Compound  Symmetry  Case  Theory  Remark  Result  experiment
tetragonal SrHg2Mg2  I4/mmm, #139  -  MS-PBEl  -  average volume per atom 26.8 Å^3/atom  -
W3MoS4O4  Pm  -3% uniaxial strain along [100]  r2SCAN+D3(BJ)  -  maximum first-shell W–neighbour separation r_max 2.066 Å; mean transverse normal strain 0.808 %  -
trigonal KCdSbCl6  P312, #149  -2% biaxial strain in the (0001) plane  DFT (PBEsol)  -  static dielectric constant κ 10.6  -
monoclinic Fr2Ga2Bi2O  C2/m, #12  -  HSE06 hybrid DFT  -  mean Bi-site bond distance (CN = 3) 2.843 Å  -
tetragonal Ca2SeF2  I4/mmm, #139  -  PET-MAD-S 1.6+D3(BJ) (machine-learned potential)  -  elastic stiffness coefficient c44 18.74 GPa; Hill-averaged Poisson ratio 0.278; polycrystalline longitudinal elastic wave velocity v_l 5.316 km s⁻¹; transverse sound velocity v_t of the polycrystalline aggregate 2.950 km s⁻¹; Debye temperature (elastic) 377.7 K  -
monoclinic HfZr2N  C2, #5  +0.5% uniaxial strain along [100]  r2SCAN meta-GGA  -  frequency of the lowest Γ-point optical mode (negative values denote imaginary frequencies) 91.03 cm⁻¹  -
tetragonal TaRh  P4/mmm, #123  -  HSE06 hybrid DFT  -  incompressibility 263 GPa  -
Li3Zn  Fm-3m  -  rMS-RPBEl  -  near-Fermi-level density of states (DOS, window half-width ≈ 0.2 eV) 0.464 states/eV per atom; mean carrier speed at the Fermi energy 7.441 10⁵ m/s  -
tetragonal Zr8Ni3Ge  P422, #89  on the lattice of Zr8Si3Ge  r2SCAN+rVV10  -  near-Fermi-level density of states (DOS, window half-width ≈ 0.4 eV) 1.207 states/eV per atom  -
FeCu2Ga4  I4/mmm  -3% biaxial strain in the (100) plane, other dimensions held  HSE06 hybrid DFT  without LO-TO splitting  highest-frequency Γ mode without LO–TO splitting 336 cm⁻¹  -
CuC2N2O2  P-1  -  r2SCAN+D4  not the ground state  magnetization M 0.14 μ_B/atom  -
EuAg4Sb2  R-3m  -  MACE-MPA-0 (machine-learned potential)  -  frequency of the lowest Γ-point optical mode (negative values denote imaginary frequencies) 45.93 cm⁻¹  -
rhombohedral CdSrICl3  R3m, #160  -  HSE06 hybrid DFT  -  theoretical bandgap energy 2.80 eV  -
tetragonal AgCuZnGeTe4  I-4, #82  +1.5% biaxial strain in the (001) plane, other dimensions held  DFT (PBEsol)  -  frequency of the lowest Γ-point optical mode (negative values denote imaginary frequencies) 43.64 cm⁻¹  -
hexagonal HfZrIn  P63/mmc, #194  -  PET-OMAD-S (machine-learned potential)  -  Debye temperature (elastic) 263.1 K  -
tetragonal CsF2  I4/mmm, #139  +5.4% shear strain between [110] and [001]  HISS  -  frequency of the lowest Γ-point optical mode (negative values denote imaginary frequencies) 113.3 cm⁻¹  -
triclinic La4Se5S  P-1, #2  -  r2SCAN meta-GGA  without LO-TO splitting  highest-frequency Γ mode without LO–TO splitting 229 cm⁻¹  -
monoclinic phosphorus  P2/m, #10  -  rVV10  without LO-TO splitting  highest-frequency Γ mode without LO–TO splitting 449 cm⁻¹  P (orthorhombic A17 black phosphorus, Cmce): highest zone-centre phonon 467 cm⁻¹ (Raman)
rock-salt calcium oxide  -  +1.6% uniaxial strain along [110]  rigid-ion Morse (force field)  -  average volume per atom 13.7 Å^3/atom  unstrained CaO (Fm-3m): volume 13.94 Å³/atom (298 K, diffraction)
NaAlSe2  I-42d  -  DD-r2SCANH  -  theoretical bandgap energy 4.62 eV  -
monoclinic Ga2GeTe4  C2/m, #12  -  MACE-MPA-0 (machine-learned potential)  -  frequency of the lowest Γ-point optical mode (negative values denote imaginary frequencies) 22.22 cm⁻¹  -
tetragonal Zn4SnSiO8  I-4, #82  -  r2SCAN meta-GGA  -  average volume per atom 12.3 Å^3/atom  -
15R-zinc sulfide  R3m, #160  +1.6% biaxial strain in the (0001) plane  r2SCAN meta-GGA  -  unit-cell parameter a 3.868 Å; c-axis lattice parameter 46.37 Å; crystallographic density D_x 4.040 g/cm3; average nearest-neighbor distance ⟨d_NN⟩ 2.342 Å; shortest S–X distance (X in the first shell) 2.339 Å; maximum first-shell S–neighbour separation r_max 2.356 Å  unstrained ZnS (15R, R3m): a = 3.82, c = 46.8 Å (hexagonal axes); unstrained ZnS (α, P63mc): density 3.98 g/cm³ (300 K)
fergusonite LaNbO4  C2/c  -  DFT (PBEsol)  without LO-TO splitting  highest-frequency Γ mode without LO–TO splitting 782 cm⁻¹  highest zone-centre phonon 803.4 cm⁻¹ (monoclinic fergusonite, powder, 300 K, Raman spectroscopy)